DFT results

At the r2SCAN level, an O atom (bonded to 1 Ga and 3 Zn; 3.30 Å from the defect) at an O vacancy (charge 0; the missing O was bonded to 2 Ga and 1 Zn; nearest metals Ga at 1.4 Å, Zn at 1.4 Å, Ga at 2.1 Å, Zn at 3.5 Å and Zn at 3.6 Å) in a-InGaZnO4 obtained at a quenching rate of 3 K ps⁻¹ (remark: not checked against measurements; a learned potential made the glass; with the core hole its sign may differ) shows an initial-state oxygen 1s core-electron binding energy minus its mean value in the film without defects of 0.09 eV and a ΔE_B(O 1s, initial state) with respect to the same site in the defect-free cell of -0.25 eV.

According to HSE06, K4P3 (space group Cmcm) (r2SCAN structure, axes a < b < c) (remark: without dispersion, so weakly bound layers or chains may lie too far apart) has an average Fermi velocity of 3.72 ×10⁵ m/s.

According to PBEsol ΔSCF on r2SCAN+rVV10 geometries, an O atom (bonded to C and Si, and to Ru of the surface; one of 2 alike) of intact adsorbed Si(OEt)4 on Ru(0001) with a quarter monolayer of atomic oxygen adsorbed at hcp hollows in a (2×2) arrangement (at a coverage of 0.99/nm²) (remark: its lab check passed, but had no case like this) has an E_B(O 1s) (E_F = 0, calibrated to one experimental line) of 532.45 eV.

At the ωB97M-V//ωB97X-D3(BJ) level, the gas-phase oxygen transfer MoO2Br2 + CO → MoOBr2 + CO2 shows a κ_Eck at 100 °C for the highest TS along the path on the singlet PES of 1.2, a κ_Eck at 200 °C for the highest TS along the path on the singlet PES of 1.1, a κ_Eck at 300 °C for the highest TS along the path on the singlet PES of 1.1 and a κ_Eck at 400 °C for the highest TS along the path on the singlet PES of 1.1.

According to PBEsol, Ag2CdMg (space group Fm-3m, cubic) has a unit cell dimension a of 6.583 Å. When it is measured, a = 6.639 Å (diffraction).

According to transition-state theory on r2SCAN+rVV10, methylsilane adsorbed on clean (100) surface of Si0.5Ge0.5 with p(2×2) ordering of buckled dimers (surface cell area 1.22 nm², p = 10 Pa) (remark: not checked against measurements; one random arrangement of the alloy) has a log10(equilibrium coverage) of the molecularly adsorbed species at 250 °C, as a fraction of sites and with reactions neglected of -6.1.

At the PBE0-D3(BJ) on r2SCAN+rVV10 geometries level, the reaction Si-O + H2O → Si-OH + H-O of one molecule with one Si-O bond in amorphous-phase Hf2Si2O5N2 (lowest obtained in a survey of bonds of the same type) (remark: barely checked against measurements; a learned potential made the glass; probably about 0.2 eV too low, to judge by coupled cluster on molecules; the search is unsure in glasses with a metal; the attacked bond doesn't fully break) shows a barrier height ΔE‡ relative to the infinitely separated molecule and glass of -0.04 eV.

At the ωB97M-V//ωB97X-D3(BJ) level, the reaction HNiPr2(g) + e⁻ → CH3CHNHCH(CH3)2(g) + CH3⁻(g) (parent molecule: diisopropylamine) (remark: not checked against measurements) shows a thermochemical threshold E_th(0 K) of 3.35 eV.

At the HSE06-D3(BJ)//r2SCAN+rVV10 level, the reaction Ru(tmm)(CO)3 → Ru(tmm)(CO)2* + CO (Ru(tmm)(CO)3 = tricarbonyl(trimethylenemethane)ruthenium) at a full inhibitor layer of butyltrihydroxysilane (bound by Si(nBu)(OH)3 → SiC4H11O3* + H*; 2.8 per nm²) on methylated amorphous SiO2 (a model of SiOCH), with 2.8 Si-CH3 and 1.4 OH per nm² (1.45 nm² cell) (remark: not checked against measurements; a surface atom is drawn up, over an unknown barrier; one patch of a glass that a learned potential made; the slab may have a lower form) shows a reaction energy from the separated reactants to the adsorbed products of 1.38 eV and a ΔE_r for non-interacting reactants going to non-interacting products of 1.39 eV.

According to HSE06, polar orthorhombic (Pca21) Hf0.5Zr0.5O2 with Cd on 3.12% of the cation sites and compensating vacancies on 1.56% of the O sites (stress-free, one quasi-random Zr16Hf15CdO63 cell, single domain, axis 1 the long one and 3 along the polarization as counted from fluorite) (remark: not checked against measurements) has an e33 piezoelectric coefficient of -1.14 C m⁻², an e31 piezoelectric coefficient of -1.67 C m⁻², an e32 piezoelectric coefficient of -1.52 C m⁻², an e15 piezoelectric coefficient of -0.25 C m⁻² and an e24 piezoelectric coefficient of 0.55 C m⁻².

According to r2SCAN+rVV10 on rescaled PBEsol geometries, a foreign Sn atom on the (100) crystal face of copper (space group Fm-3m, cubic) (non-reconstructed (9 -1 1) slab, steps ∥ [011], 11.4 Å terraces, 7.6 Å of step per Sn atom, E = 0 for Sn occupying a first-layer Cu lattice site at the terrace center) (remark: not checked against measurements) has a relative energy of the solute on a step-edge Cu lattice site of -0.11 eV, a relative energy of the solute on a first-layer Cu lattice site at the base of the step of 0.40 eV, an E_site (solute adatom attached to the step, μ_Cu = E_bulk per atom) of 0.11 eV and a terrace adatom site energy E_site (bulk reference for the extra host Cu atom) of 0.50 eV.

At the r2SCAN ΔSCF on r2SCAN+rVV10 geometries level, a C atom (bonded to H and 2 C) of intact adsorbed hexafluoroacetylacetone (enol) on β-Si3N4(0001) with 6.0 NH2 and 6.0 NH per nm² (coverage 0.67 per nm²) (remark: its lab check passed, but had no case like this; at best metastable, as a reacted form is lower) shows a C 1s binding energy (referenced to the vacuum level of the adsorbate-free surface, calibrated to one measured line) of 287.74 eV.

At the LAK on r2SCAN geometries level, an O atom (neighbours Zn at 1.97 Å (which has 4 O), Zn at 2.00 Å (4 O), In at 2.14 Å (4 O), In at 2.21 Å (6 O); 3.53 Å from the defect) at an O vacancy holding one H (charge 0; as H on metal; the missing O was bonded to 2 In, 1 Ga and 1 Zn; nearest metals In at 1.7 Å, Zn at 1.9 Å, Ga at 2.5 Å, In at 2.7 Å and Zn at 3.9 Å) in amorphous mixed oxide of indium, gallium and zinc in the atomic proportions 1:2:1 (remark: not checked against measurements; a learned potential made the glass; this form is never the stable one in HSE06) shows an isotropic ¹⁷O hyperfine constant a_iso of -27.7 MHz, a principal value of A(¹⁷O) with the smallest magnitude of -22.4 MHz, an intermediate-magnitude principal component of the oxygen-17 hyperfine interaction of -22.4 MHz and a ¹⁷O HFC tensor principal value of greatest magnitude of -38.4 MHz.

At the rev-vdW-DF2//r2SCAN+rVV10 level, SiHMe3 adsorbed on Si(100)-(2×1), with one F on each dimer atom (coverage 0.85 per nm², reacted: split into SiC3H9F (with F from the surface, unbound) and H (on Si), 1 Si-H bond opened) (remark: not checked against measurements; other products may be lower) shows an energy change on reactive adsorption of the gas-phase molecule (negative if exothermic) of -0.97 eV.

At the HISS level, an N dangling bond (backed by two Si) near the interface of Si2N2O on Si(001) (0.9 Å into the amorphous Si2N2O from interface 1, total charge +1, reaction: N-H + H in a bond of the channel → bare N + H2) (remark: one path at one site in one model; the atom ends bonded to another, not bare; an end point may not be fully relaxed; the path dips below its start; not checked against measurements) shows a reaction energy (negative = exothermic) of 0.64 eV.

At the r2SCAN-D4/SMD//B3LYP-D4 level, water-induced In–P bond scission in aqueous In(OH)2(H2O)-PH2 (a molecular model of InP) (2 extra explicit H2O, pure water, hydrolysis reaction) (remark: this method missed its lab check; includes the metal's uptake of water; the metal may hold too few waters) shows a Gibbs free energy of the reactant complex relative to the separated reactants at 25 °C of -12.7 kJ/mol, a relative Gibbs free energy of transition state 1 (H transfer, 25 °C, separated reactants = 0) of 66.6 kJ/mol, a ΔG(intermediate) vs. separated reactants (bond intact, no new ligand on the metal except H2O, 25 °C) of 22.7 kJ/mol, a G_rel(TS2) at 25 °C (In–P bond rupture, isolated reactants = 0) of 37.6 kJ/mol and a ΔG_PC relative to isolated reactants (T = 25 °C) of 36.2 kJ/mol.